{"formula": "PbSiSe3", "sg": "R3m, no. 160", "case": "(0001) plane strained biaxially by +1.6%, remaining dimensions unchanged", "xc": "LDA", "density of states within about 0.2 eV of the Fermi energy [states/eV per atom]": 0.268}
{"formula": "LaIn3", "sg": "Pm-3m, no. 221", "xc": "PW91", "density of states within about 0.2 eV of the Fermi energy [states/eV per atom]": 0.526, "mean Fermi speed [10⁵ m/s]": 5.930, "G_Hill [GPa]": 27.25, "isotropic Young's modulus in the Voigt–Reuss–Hill (VRH) scheme [GPa]": 69.27, "second-order elastic constant C11 [GPa]": 83.16, "second-order elastic constant C12 [GPa]": 34.07}
{"formula": "HfVO4", "sg": "R-3m", "xc": "PBEsol", "density of states within about 0.2 eV of the Fermi energy [states/eV per atom]": 0.501, "spin polarization around the Fermi energy [%]": 100, "maximum local spin moment [μ_B]": 1.076}
{"formula": "TaInS2", "sg": "P-6m2, no. 187", "xc": "LDA", "density of states within about 0.2 eV of the Fermi energy [states/eV per atom]": 0.317, "mean Fermi speed [10⁵ m/s]": 5.069}
{"formula": "MoRu2Al", "sg": "Fm-3m, no. 225", "xc": "PW91", "density of states within about 0.2 eV of the Fermi energy [states/eV per atom]": 0.856, "mean Fermi speed [10⁵ m/s]": 2.632}
{"formula": "TaW6Mo", "sg": "P2/m", "case": "+2% biaxial strain in the (001) plane", "xc": "PBEsol", "density of states within about 0.2 eV of the Fermi energy [states/eV per atom]": 0.420, "strain-induced change in total energy [meV per atom]": 19.06, "⟨σ∥⟩ (tension positive) [GPa]": 9.675}
{"formula": "TiAg", "sg": "Pm-3m, no. 221", "xc": "PW91", "density of states within about 0.2 eV of the Fermi energy [states/eV per atom]": 0.906, "mean Fermi speed [10⁵ m/s]": 3.029, "spin polarization around the Fermi energy [%]": 8.60, "maximum local spin moment [μ_B]": 0.713}
{"formula": "FeNiB2", "sg": "Pmc21", "case": "+2.25% biaxial strain in the (001) plane, other dimensions held", "xc": "PBEsol", "remark": "doubtful", "density of states within about 0.2 eV of the Fermi energy [states/eV per atom]": 0.207}
{"formula": "Hf2ZrTiSi4", "sg": "Pm, no. 6", "case": "(010) in-plane biaxial strain of -0.8%", "xc": "revPBE", "density of states within about 0.2 eV of the Fermi energy [states/eV per atom]": 0.249}
{"formula": "Pt", "sg": "Fm-3m", "measured": "shear modulus = 61 GPa (polycrystal, 291 K, pure, cast), Young's modulus = 168 GPa (isotropic), C11 = 346.7 GPa (cubic, single crystal), C12 = 250.7 GPa (fcc, 298 K)", "xc": "r²SCAN", "density of states within about 0.2 eV of the Fermi energy [states/eV per atom]": 1.726, "mean Fermi speed [10⁵ m/s]": 4.337, "G_Hill [GPa]": 53.71, "isotropic Young's modulus in the Voigt–Reuss–Hill (VRH) scheme [GPa]": 151.3, "second-order elastic constant C11 [GPa]": 332.1, "second-order elastic constant C12 [GPa]": 246.1}
{"formula": "SnMoS2Se2", "sg": "P3m1, no. 156", "xc": "optB86b-vdW", "density of states within about 0.2 eV of the Fermi energy [states/eV per atom]": 0.256}
{"formula": "FeB (iron monoboride)", "sg": "Pnma, no. 62", "case": "-3% strain applied along the [100] axis", "measured": "unstrained FeB (Pnma): ordered moment = 1.1 μB (for Fe, 4 K, magnetisation)", "xc": "MS2", "density of states within about 0.2 eV of the Fermi energy [states/eV per atom]": 0.515, "spin polarization around the Fermi energy [%]": -66.67, "maximum local spin moment [μ_B]": 1.164}
{"formula": "CdPtAs2", "sg": "R3m, no. 160", "xc": "r²SCAN", "density of states within about 0.2 eV of the Fermi energy [states/eV per atom]": 0.498, "mean Fermi speed [10⁵ m/s]": 6.226}
{"formula": "MoReTe4", "case": "atomically thin sheet", "xc": "PBE", "density of states within about 0.2 eV of the Fermi energy [states/eV per atom]": 0.357}
{"formula": "MoCrNi2", "sg": "P4/mmm, no. 123", "xc": "WC", "remark": "doubtful", "density of states within about 0.2 eV of the Fermi energy [states/eV per atom]": 1.283, "mean Fermi speed [10⁵ m/s]": 2.738}
{"formula": "ZnReS4", "sg": "P2/m, no. 10", "xc": "PBE", "density of states within about 0.2 eV of the Fermi energy [states/eV per atom]": 0.465}
{"formula": "Sr2RuSnO6", "sg": "Fm-3m, no. 225", "xc": "PBEsol", "density of states within about 0.2 eV of the Fermi energy [states/eV per atom]": 0.435, "spin polarization around the Fermi energy [%]": -90.16, "maximum local spin moment [μ_B]": 1.383}
{"formula": "ordered Sn0.6Ge0.4", "sg": "P4/mbm, no. 127", "case": "-0.5% strain applied along the [110] axis", "xc": "revTPSS", "density of states within about 0.2 eV of the Fermi energy [states/eV per atom]": 0.478}
{"formula": "Ge2SbGaTe5", "sg": "P3m1, no. 156", "case": "(0001) in-plane biaxial strain of -3%", "xc": "rev-vdW-DF2", "remark": "doubtful", "density of states within about 0.2 eV of the Fermi energy [states/eV per atom]": 0.359, "strain-induced change in total energy [meV per atom]": 12.18}
{"formula": "SbBPAs", "sg": "R3m, no. 160", "xc": "PBEsol", "density of states within about 0.2 eV of the Fermi energy [states/eV per atom]": 0.231, "mean Fermi speed [10⁵ m/s]": 12.80}
{"formula": "B2 nickel monoaluminide", "measured": "shear modulus = 71.5 GPa (polycrystal, 295 K), Young's modulus = 206 GPa (B2), C11 = 212 GPa, C12 = 143.2 GPa (single crystal), C44 = 116.8 GPa (single crystal)", "xc": "PBE", "density of states within about 0.2 eV of the Fermi energy [states/eV per atom]": 0.429, "G_Hill [GPa]": 70.60, "isotropic Young's modulus in the Voigt–Reuss–Hill (VRH) scheme [GPa]": 184.1, "second-order elastic constant C11 [GPa]": 199.7, "second-order elastic constant C12 [GPa]": 134.5, "second-order elastic constant C44 [GPa]": 117.7}
{"formula": "infinite-layer CaCoO2", "sg": "P4/mmm, no. 123", "xc": "r2SCAN+rVV10", "density of states within about 0.2 eV of the Fermi energy [states/eV per atom]": 0.632, "mean Fermi speed [10⁵ m/s]": 3.143, "spin polarization around the Fermi energy [%]": -80.08, "maximum local spin moment [μ_B]": 2.061}
{"formula": "NbSSe", "sg": "P-6m2", "case": "+1.5% uniaxial strain along [1-100]", "xc": "PBE+D3(BJ)", "remark": "doubtful: the differences between the cells may be largely numerical noise or rounding", "density of states within about 0.2 eV of the Fermi energy [states/eV per atom]": 0.902}
{"formula": "ordered Sn0.3Ge0.4Si0.3", "sg": "Cm, no. 8", "xc": "LDA", "density of states within about 0.2 eV of the Fermi energy [states/eV per atom]": 0.047}
{"formula": "TaHfSe4", "sg": "P2/m, no. 10", "xc": "optB88-vdW", "density of states within about 0.2 eV of the Fermi energy [states/eV per atom]": 0.359}
{"formula": "In2NP", "sg": "R3m", "xc": "LDA", "density of states within about 0.2 eV of the Fermi energy [states/eV per atom]": 0.127}
{"formula": "CrMoB8", "sg": "C2/m, no. 12", "case": "(010) in-plane biaxial strain of +1%", "xc": "PBEsol", "density of states within about 0.2 eV of the Fermi energy [states/eV per atom]": 0.096, "strain-induced change in total energy [meV per atom]": 3.660, "⟨σ∥⟩ (tension positive) [GPa]": 7.690}
{"formula": "ZnAl", "sg": "R-3m, no. 166", "xc": "PBE", "density of states within about 0.2 eV of the Fermi energy [states/eV per atom]": 0.341, "mean Fermi speed [10⁵ m/s]": 13.88}
{"formula": "PbCdSSe", "sg": "P4/mmm, no. 123", "xc": "PBEsol", "density of states within about 0.2 eV of the Fermi energy [states/eV per atom]": 0.154, "mean Fermi speed [10⁵ m/s]": 6.808}
{"formula": "WAl3N2", "sg": "Imm2, no. 44", "xc": "PBEsol", "density of states within about 0.2 eV of the Fermi energy [states/eV per atom]": 0.443}
{"formula": "RuCuGa4", "sg": "Pmmm", "xc": "LDA", "density of states within about 0.2 eV of the Fermi energy [states/eV per atom]": 0.351}
{"formula": "SrSnO2S", "sg": "P4/mmm", "case": "at 3 GPa", "xc": "PBE", "remark": "doubtful", "density of states within about 0.2 eV of the Fermi energy [states/eV per atom]": 0.042}